First-principles data

compound  space group  case  lab value  method  remark  result
Al4S3Se3  P2/m  +1.5% uniaxial strain along [100]  -  TASK  -  electron effective mass 0.34 m_e
HfN  P-6m2  -  -  MS2  -  density of states within about 0.2 eV of the Fermi level 0.745 states/eV per atom; mean Fermi velocity 3.503 10⁵ m/s; energy relative to the rocksalt structure 392.1 meV/atom
Ruddlesden-Popper Ba2PbO4  I4/mmm  -  volume = 17.53 Å³/atom (diffraction)  GGA-PBE  -  volume 18.5 Å³/atom
Zr2NbV2Re  C2/m  -  -  MS2  doubtful: it includes the strain energy of another functional's geometry  formation energy -0.17 eV/atom